{"formula": "H-phase Ti2AlC", "case": "-1% [1-100] uniaxial strain", "xc": "HSE06", "V/N [Å³/atom]": 13.6}
{"formula": "Hf2RuIr", "sg": "Fm-3m", "xc": "r2SCAN", "remark": "doubtful", "V/N [Å³/atom]": 17.1}
{"formula": "orthorhombic barium strontium mercury phosphide (BaSrHgP2)", "sg": "Cmc2_1, #36", "xc": "r2SCAN", "V/N [Å³/atom]": 28.6}
{"formula": "tetragonal ordered SrPdGe0.5Si0.5", "sg": "P4mm, #99", "xc": "PBEsol", "V/N [Å³/atom]": 22.6}
{"formula": "monoclinic CdSbS2Cl", "sg": "C2/m, #12", "xc": "r2SCAN", "V/N [Å³/atom]": 24.3, "experiment": "CdSbS2Cl (Pnma): volume 23.80 Å³/atom (293 K, diffraction)"}
{"formula": "Hg2SiTe4", "sg": "I-42m", "xc": "r2SCAN", "V/N [Å³/atom]": 34.7}
{"formula": "anatase TiO2", "sg": "I41/amd", "xc": "GFN1-xTB (tight binding)", "V/N [Å³/atom]": 10.2, "experiment": "volume 11.36 Å³/atom (diffraction)"}
{"formula": "Li2CaPbCl6", "sg": "R3", "case": "-1.5% uniaxial strain along [0001]", "xc": "PBEsol", "V/N [Å³/atom]": 23.1}
{"formula": "Mn3Si", "sg": "Pm-3n", "case": "at 6 GPa", "xc": "HISS", "remark": "doubtful", "V/N [Å³/atom]": 14.8, "experiment": "Mn3Si (Fm-3m) at ambient pressure: volume 11.71 Å³/atom (diffraction)"}
{"formula": "tetragonal Cr-Co compound CrCo7", "sg": "P4/mmm, #123", "case": "+3% equibiaxial strain in (001)", "xc": "MEAM (force field)", "V/N [Å³/atom]": 11.4}
{"formula": "tetragonal ordered Cd0.5Zn0.5S", "sg": "P-4m2, #115", "case": "+0.8% equibiaxial strain in (110)", "xc": "Stillinger-Weber (force field)", "V/N [Å³/atom]": 22.3}
{"formula": "Ce2Se2BrCl", "sg": "P-4m2", "case": "+1% uniaxial strain along [001]", "xc": "PBEsol", "V/N [Å³/atom]": 24.4}
{"formula": "trigonal Ag-Pr-Bi compound Ag3PrBi2", "sg": "P-3m1, #164", "xc": "PBEsol", "V/N [Å³/atom]": 23.5}
{"formula": "alpha-silver gallium oxide", "xc": "WC", "V/N [Å³/atom]": 12.1, "experiment": "AgGaO2 (Pna21): volume 13.59 Å³/atom (293 K, diffraction)"}
{"formula": "monoclinic ordered In0.75Ga0.25Se0.75S0.25", "sg": "Cm, #8", "case": "-2% equibiaxial strain in (100)", "xc": "HSE06+D3", "V/N [Å³/atom]": 27.3}
{"formula": "orthorhombic Mo-Pt compound MoPt2", "sg": "Immm, #71", "xc": "SevenNet-l3i5 (machine-learned potential)", "V/N [Å³/atom]": 15.5, "experiment": "volume 14.77 Å³/atom (diffraction)"}